Simulation summary

Task: estimate the LDA result for Cd2 Hg1 S2 Se1 (P3m1, No. 156).
Answer: average volume per atom 25.5 Å^3/atom

Q: What does PBE give for Ca1 O8 Pt3 Sr1 (R3m, No. 160) (under uniaxial strain of -0.8% in the [11-20] direction)?
A: The average volume per atom is 14.1 Å^3/atom.

Q: What does GFN1-xTB (tight binding) give for Co3 Pd1 Si4 (R3, No. 146)?
A: The average volume per atom is 12.3 Å^3/atom.

Task: estimate the PW91 result for Hg2STe (P3m1).
Answer: average volume per atom 31.9 Å^3/atom

When unstrained FeAl (Pm-3m) is measured, the volume is 12.32 Å³/atom (diffraction).
Q: What does PET-OMat-S (machine-learned potential) give for FeAl (Pm-3m) (+0.8% biaxial strain in the (001) plane)?
A: The average volume per atom is 11.9 Å^3/atom.

Q: What does PET-MAD-S 1.6+D3(BJ) (machine-learned potential) give for TiSn3S2Se6 (P3m1) (at 4.5 GPa)?
A: The average volume per atom is 22.1 Å^3/atom.

Q: What does PBE give for Ba1 Bi2 Co2 O1 (P4/mmm, No. 123)?
A: The average volume per atom is 22.6 Å^3/atom.

Q: What does r²SCAN+rVV10 give for Ge1 O4 W1 (P213, No. 198)?
A: The average volume per atom is 15.0 Å^3/atom.

Q: What does PET-OMAD-S (machine-learned potential) give for O8 Ru3 W1 (R-3, No. 148) (+0.8% (0001) biaxial strain)?
A: The average volume per atom is 9.7 Å^3/atom.

Task: estimate the PET-OMat-S (machine-learned potential) result for L21 ZnCo2Ge.
Answer: average volume per atom 11.8 Å^3/atom

Q: What does PET-OMat-S (machine-learned potential) give for Hg1 Mg2 Se4 Zn1 (Cm, No. 8)?
A: The average volume per atom is 27.0 Å^3/atom.

As measured, InP (F-43m) has a volume of 25.41 Å³/atom (diffraction).
Task: estimate the PET-OMAD-S (machine-learned potential) result for zinc-blende InP (F-43m).
Answer: average volume per atom 25.4 Å^3/atom

In the lab, unstrained PbFCl (P4/nmm) shows a volume of 20.32 Å³/atom (diffraction).
Q: What does PBEsol give for matlockite (PbFCl) (P4/nmm, No. 129) (under uniaxial strain of -4.5% in the [001] direction)?
A: The average volume per atom is 19.6 Å^3/atom.

Task: estimate the PBEsol result for Ag2 Co1 Sn1 (Pm, No. 6).
Answer: average volume per atom 16.4 Å^3/atom

Task: estimate the PBEsol result for F6 In1 Y1 (P4/mmm, No. 123) (+0.75% (110) biaxial strain).
Answer: average volume per atom 19.2 Å^3/atom

As measured, SnSe2 (P-3m1) has a volume of 25.64 Å³/atom (diffraction).
Q: What does LDA give for 1T-SnSe2?
A: The average volume per atom is 24.7 Å^3/atom.